First-principles data

Within PBEsol, LiCd in R-3m is found to have a density of states within about 0.4 eV of the Fermi energy of 0.354 states/eV per atom.
Within PET-OMAD-S+D3(BJ) (machine-learned potential), a freestanding sheet of trigonal ordered InSe₀.₅S₀.₅ in P3m1, trigonal (number of layers: 1) is found to have a cleavage energy of 0.48 J/m^2.
monoclinic TaNbWSe₄S₂ in Cm, monoclinic was studied in PBE+D3(BJ), where its formation energy equals -0.87 eV atom⁻¹.
Neutral V_Se (next to 3 Sb) in rhombohedral GeBiSbSe₄ in R3m, rhombohedral (28-atom cell, μi = μi(pure element)) was studied in PET-MAD-S 1.6 (machine-learned potential) (remark: doubtful: it includes the strain energy of another functional's geometry), where its formation energy equals 1.62 eV.
strontiofluorite (strontium fluoride) was studied in r2SCAN+D3(BJ), where its calculated widest gap in the density of states around EF equals 7.671 eV and its calculated energy of the lowest unoccupied state relative to the highest occupied state equals 7.671 eV.
tetragonal FeCo₈Se₃S₅ in I4mm, tetragonal was studied in PBE (remark: doubtful: it includes the strain energy of another functional's geometry), where its excess enthalpy over a mechanical mixture of Fm3̄m FeCo₈S₈ and Fm3̄m FeCo₈Se₈ equals 33.17 meV/atom.
Within LDA, the (001) surface of YSc4N5 in I4/m (9.1 Å film) (remark: doubtful: it includes the strain energy of another functional's geometry) is found to have a surface energy σ of 1.42 J/m^2.
The (10-10) surface of wurtzite InAs in P63mc (11.2 Å film) was studied in PBE0+D3(BJ), where its calculated direct band gap equals 1.857 eV. In the lab, InAs (wurtzite, P63mc) shows a band gap of 0.48 eV (nanostructure, 10 K, polarized photocurrent spectroscopy).
Within LDA, a freestanding sheet of alpha-germanium monosulfide (3-layer) is found to have an ionization potential of 4.86 eV. Experimentally, GeS (orthorhombic (GeS-type, Pnma)) has an ionisation energy of 5.7 eV (photoemission).
Within PBE, neutral V_P in rhombohedral Mg₂Ni₃P in R3̄m, rhombohedral (24-site supercell) is found to have a mean outward relaxation of the nearest neighbours around the defect of 0.049 Å and a maximum atomic displacement in the host lattice of 0.086 Å.
Within PET-OMat-S (machine-learned potential), TiCrSb2 in P-3m1 is found to have an average volume per atom of 21.3 Å^3/atom.
Within PBEsol, neutral Zn_Te in trigonal Zn₃SSeTe in P3m1, trigonal (24-site supercell) is found to have a mean outward relaxation of the nearest neighbours around the defect of -0.062 Å and a maximum atomic displacement in the host lattice of 0.099 Å.
Within PBE, monoclinic CsRbLi₄I₆ in C2/m, monoclinic is found to have a formation energy of -1.41 eV atom⁻¹.
Within PBEsol, the (110) surface of zinc-blende gallium antimonide (d_slab = 8.6 Å) is found to have a surface energy σ of 0.56 J/m^2.
Within WC, orthorhombic IrPtSi₂ in Pmn2₁, orthorhombic (remark: doubtful: it includes the strain energy of another functional's geometry) is found to have a formation energy of -0.77 eV atom⁻¹.
A freestanding sheet of AlGa₇Te₂Se₂S₄ was studied in RPBE (remark: doubtful: it includes the strain energy of another functional's geometry), where its ΔE_mix vs. isostructural 2D Al₄TeSeS₂ and 2D Ga₄TeSeS₂ equals 3.090 meV/atom.
Within LDA, Al5InN2P4 in Pm (remark: doubtful: it includes the strain energy of another functional's geometry) is found to have an excess enthalpy over a mechanical mixture of Pm In₃NP₂ and Pm Al₃NP₂ of 21.99 meV/atom.
Within PBE+D3, the (110) surface of α-copper indium diselenide (d_slab = 4.1 Å) is found to have an ionization potential of 5.23 eV. Experimentally, CuInSe2 (I-42d) has an ionisation energy of 5.65 eV (single crystal, (011) face, photoelectron spectroscopy).
A neutral O interstitial in wurtzite AlP in P63mc (48-atom cell) was studied in HSE06, where its calculated widest gap in the density of states around EF equals 2.497 eV and its calculated energy of the lowest unoccupied state relative to the highest occupied state equals 2.497 eV. As measured, undoped AlP (F-43m) has a band gap of 2.43 eV.
The (0001) surface of hexagonal ScSn₃ in P6₃/mmc, hexagonal (d_slab = 5.6 Å) was studied in LDA (remark: doubtful: it includes the strain energy of another functional's geometry), where its surface energy σ equals 0.54 J/m^2.
trigonal WMo₃Se₄Te₄ in P3m1, trigonal was studied in PBE+D3(BJ), where its a-axis length equals 3.385 Å and its c equals 26.45 Å.
The (111) surface of c-silicon (H-capped slab of thickness 12.6 Å) was studied in HSEsol, where its calculated direct band gap equals 2.378 eV. Experiment gives bulk Si (diamond, Fd-3m) a smallest direct gap of 3.35 eV (0 K, at zone centre).
Neutral C_Ge in hexagonal GeC (germanium carbide) in P6̄m2, hexagonal (36-atom cell, Ge-rich growth conditions) was studied in PBEsol, where its formation energy equals 1.26 eV.
Within MACE-MPA-0 (machine-learned potential), the (101̄0) surface of hexagonal SiC (silicon carbide) in P6₃/mmc, hexagonal (d_slab = 7.4 Å) is found to have a surface energy σ of 1.65 J/m^2. Experimentally, SiC (hexagonal, P63mc) has a mean surface energy of 3 J/m².